RuNb2Ta2 (space group C2/m, No. 12)
functional: DFT-HSE06
calculated energy band gap: 0.00 eV

PtRhGe (space group F-43m, No. 216), (110) facet, 4.1 Å thick layer
functional: DFT (LDA)
calculated energy band gap: 0.00 eV

Yb5Si3 (space group P6_3/mcm, No. 193), (10-11) facet, 11.9 Å thick layer
functional: HISS
calculated energy band gap: 0.00 eV

orthorhombic CsO4I, (001) facet, 21.6 Å thick layer
functional: DFT-HSE06
calculated energy band gap: 4.82 eV

Ni2CoRu (space group R-3m, No. 166), (10-10) facet, 5.1 Å thick layer
functional: DFT-HSE06
calculated energy band gap: 0.00 eV

H4Al2Si2O9 (space group P1), sheet, 1 layer
functional: HSE06+D3
calculated energy band gap: 5.83 eV

Hf2ZrCN2 (space group Immm), (010) surface, 11.4 Å film
functional: optB88-vdW
calculated energy band gap: 0.00 eV

Ag2TeCl6 (space group R-3, No. 148), two-dimensional (2D) nanosheet, 2-layer stack
functional: DFT (LDA)
calculated energy band gap: 2.24 eV

Ni3Co3Fe (space group I4mm, No. 107)
functional: PBEsol+DMFT
calculated energy band gap: 0.00 eV

TiV2Mn (space group Immm), (100) surface, 7.3 Å film
functional: BEEF-vdW
calculated energy band gap: 0.00 eV

AlYSi (space group I4_1md, No. 109), (110) facet, 7.2 Å thick layer
functional: DFT-HSE06
calculated energy band gap: 0.00 eV

TaRu3, (0001) film, about 9 Å thick
functional: v2-sregTM
calculated energy band gap: 0.00 eV

PdCs2S2 (space group Immm, No. 71), (010) facet, 18.4 Å thick layer
functional: HSE12s
calculated energy band gap: 1.77 eV

Ir2MgO6 (space group P4_2/mnm, No. 136), (001) facet, 13.9 Å thick layer
functional: DFT-HSE06
calculated energy band gap: 0.00 eV

YbNi (space group Pnma, No. 62), (010) facet, 5.8 Å thick layer
functional: DFT-PBEsol
remark: doubtful: the gap is so narrow that the bands may be crossed or inverted
calculated energy band gap: 0.03 eV

WBa3O6 (space group C2/m, No. 12), (010) facet, 9.1 Å thick layer
functional: HSE12
calculated energy band gap: 3.66 eV

HgAg2I4 (space group I-42m, No. 121), (101) facet, 5.7 Å thick layer
functional: GW (G0W0@PBE)
calculated energy band gap: 4.09 eV
measured: HgAg2I4 (I-4): band gap = 2.45 eV (nanostructure, diffuse reflectance)

LaCaSrBaTe4 (space group P2/m, No. 10)
functional: DFT-PBEsol
calculated energy band gap: 0.00 eV

Pd2AgSb, (110) film, about 9 Å thick (on the ordered crystal's own axes)
functional: DFT-HSE06
calculated energy band gap: 0.00 eV

AuSb (space group Pnma, No. 62), (100) facet, 12.3 Å thick layer
functional: DFT-HSE06
calculated energy band gap: 0.00 eV

Rb2MgHF3 (space group Immm), (100) surface, 4.0 Å film
functional: HISS+SOC
calculated energy band gap: 5.05 eV

AuPdYMg (space group F-43m, No. 216), (110) facet, 9.6 Å thick layer
functional: r2SCAN+SOC
calculated energy band gap: 0.00 eV

Fe4Co4PtNi (space group Amm2)
functional: DFT-HSE06
calculated energy band gap: 0.00 eV

In2Ni2Mg3 (space group R-3m, No. 166), (11-20) facet, 11.2 Å thick layer
functional: DFT (LDA)
calculated energy band gap: 0.00 eV